DFT results

crystal & space group & case & lab value & method & remark & highest Γ-point phonon frequency [cm⁻¹] \\
\hline
dhcp Al & P63/mmc & at 3 GPa & - & GGA-PBEsol & without LO-TO splitting & 340 \\
rock-salt scandium nitride & - & (111) in-plane biaxial strain of +3% & ScN (Fm-3m): highest zone-centre phonon 340.7 cm⁻¹ (film, spectroscopic ellipsometry) & GGA-PBEsol & without LO-TO splitting & 263 \\